Computed values

| compound | symmetry | system | method | computed minimum direct band gap [eV] | measured |
|---|---|---|---|---|---|
| monoclinic MgPb2SnS4 | C2/m | - | DFT-PBEsol | 0.606 | - |
| orthorhombic SbNbO4 | Cmc21 | +0.8% biaxial strain in the (001) plane | DFT-r2SCAN | 2.689 | unstrained SbNbO4 (Pna21): band gap = 3.12 eV (powder) |
| rhombohedral Ga2Al3As2Sb3 | R3m | at 1.5 GPa | HSE12s | 1.171 | - |
| monoclinic Be2HgZnSe4 | Cm | +5.4% shear strain between [100] and [010] | GLLB-SC | 2.021 | - |
| rhombohedral H4PbNCl3 | R3 | +1.12% shear strain between [1-100] and [0001] | LMBJ | 4.142 | - |
| monoclinic Se | C2/m | - | rVV10 | 0.554 | Se (P3221): smallest direct gap = 1.95 eV (at an unstated temperature) |
| tetragonal Ba2CdSe2F2 | P-4m2 | - | DD-r²SCANH | 3.736 | - |
| tetragonal Al2TeSe4 | I4/m | at 1 GPa | DFT-r2SCAN | 2.053 | - |